Computed values

formula	space group	case	method	V/N [Å^3/atom]	experiment
Ta3NbO10	Pm	-	MACE-MPA-0+D3(BJ) (machine-learned potential)	14.2	-
Mg2Hg2STe3	Pmm2	-	r²SCAN	31.8	-
Cd2Hg2S2TeSe	Pm	-	GGA-PBE	29.8	-
MgCdZn2O4	R3m	(0001) biaxial strain, ε = +1.5%	SevenNet-0 (machine-learned potential)	13.7	-
zinc-blende aluminum phosphide	-	-	r²SCAN	20.5	-
Rb2CrF6	Fm-3m	(001) biaxial strain, ε = +2%	MACE-MPA-0 (machine-learned potential)	20.9	unstrained Rb2CrF6 (Fm-3m): volume 17.20 Å³/atom (diffraction)
YScIn2N4	Imma	Imma ordering, 46% unlike pairs	GGA-PBEsol	12.6	-
C (carbon)	Fd-3m	(001) biaxial strain, ε = -1.5%	PET-OMat-S (machine-learned potential)	5.6	unstrained C (Fd-3m): volume 5.67 Å³/atom (283 K, diffraction)
FeCoB2	Pmn2_1	ε_[010] = +1.5%, uniaxial	CHGNet 0.3.0 (machine-learned potential)	7.9	-
B2 cobalt aluminide	Pm-3m	-	rSCAN	11.2	-
LaNi2Ge2	I4/mmm	-0.5% uniaxial strain along [001]	PET-OMat-S (machine-learned potential)	17.5	-
In8WSSe6	P3m1	at 1.5 GPa	rVV10	28.2	-
Mn4AuZn3	P4/mmm	-	GGA-PBE	14.5	-
WMoSe3Te	P3m1	-4.5% uniaxial strain along [1-100]	PBE+D3(BJ)	20.2	-
galena (PbS)	Fm-3m	at 1 GPa	r²SCAN	26.2	PbS (Fm-3m) at ambient pressure: volume 25.91 Å³/atom (150 K, diffraction)
B2 CoFe	-	under 6 GPa pressure	MACE-MPA-0 (machine-learned potential)	11.3	CoFe (Pm-3m) at ambient pressure: volume 11.66 Å³/atom (diffraction)
GeSn5N8	Pm	-	GGA-PBE	16.2	-
ZrTa3C4	Pmmm	-	GGA-PBE	11.6	-
SrRuO3 (SRO)	C2/m	(100) biaxial strain, ε = +2%	GGA-PBE	13.3	unstrained SrRuO3 (Pnma): volume 12.08 Å³/atom (diffraction)
L12 AuCu3	Pm-3m	-	GGA-PBEsol	12.8	volume 13.08 Å³/atom (diffraction)
AuFeTe2	Cm	+3% uniaxial strain along [100]	SevenNet-0 (machine-learned potential)	28.8	-
6H-zinc sulfide	-	(0001) biaxial strain, ε = -1.5%	PET-OMat-S (machine-learned potential)	19.8	unstrained ZnS (10-layer polytype, P63mc): volume 19.76 Å³/atom (diffraction)
Ru2IrNi	Pmm2	+1.5% uniaxial strain along [100]	PET-OMat-S (machine-learned potential)	13.4	-
VMo3N4	P-3m1	(0001) biaxial strain, ε = +1%	PET-OMat-S (machine-learned potential)	9.9	-